According to PBEsol, GeO8Si2Ti in C2, no. 5 has a G_VRH of 22.94 GPa, a Hill Young's modulus EH of 36.66 GPa, a largest normal-mode wavenumber at the simulation cell's Brillouin-zone center of 1103 cm-1, a Poisson's ratio from the Hill-averaged bulk and shear moduli of -0.201, an isotropic aggregate VP of 3.925 km s⁻¹ and a transverse sound velocity vt of the polycrystalline aggregate of 2.999 km s⁻¹.
According to HSE06+D3(BJ), In_Hg (site 2 of 2) in Cd3Hg2Te6Zn in P3m1, no. 156 (25% In doping) (remark: doubtful: the moment doesn't fit the electron count, so bands are partly filled on this k-mesh) has a calculated energy separation between the highest filled and lowest empty states of 0.000 eV, a total magnetization of the cell of 0.777 μB and a highest spin magnetic moment among all atomic sites of 0.165 μB.
As measured, Ge3O9Sb2 (P63/m) has a volume of 14.83 Å³/atom (diffraction). At the LDA level, Ge3O9Sb2 in P63/m, no. 176 shows a V/N of 14.1 Å³ per atom.
At the PBE level, the (11-20) facet of AlInS4Zn in R3m, no. 160 (t_film = 4.0 Å) shows a mean nearest-neighbour (NN) spacing of 2.350 Å, an extent of the slab's atomic coordinates along the surface normal of 2.597 Å and a shortest interatomic distance d_min of 2.229 Å.
In experiments on bulk Al2O3 (α, R-3c), the band gap is 8.7 eV (single crystal). At the LDA level, the (11-20) surface of Al2O3 in R3m (9.1 Å film) shows a calculated lowest direct bandgap of 3.431 eV.
At the PBE level, HfMoS4 in Cm, no. 8 (remark: doubtful) shows an electronic density of states near the Fermi level (within about 0.4 eV) of 0.157 states/eV per atom.
At the PBE+D3(BJ) level, a two-dimensional (2D) nanosheet of ordered Al0.625In0.125Ga0.25Se (remark: doubtful) shows an electron affinity (EA) of 3.76 eV.
At the LDA level, V_Mo (q = 0) (site 2 of 2) in MoN in P63/mmc, no. 194 (32-site supercell) shows an average displacement of first-nearest-neighbor atoms away from the defect site of 0.008 Å and a maximum host-atom displacement Δr_max of 0.091 Å.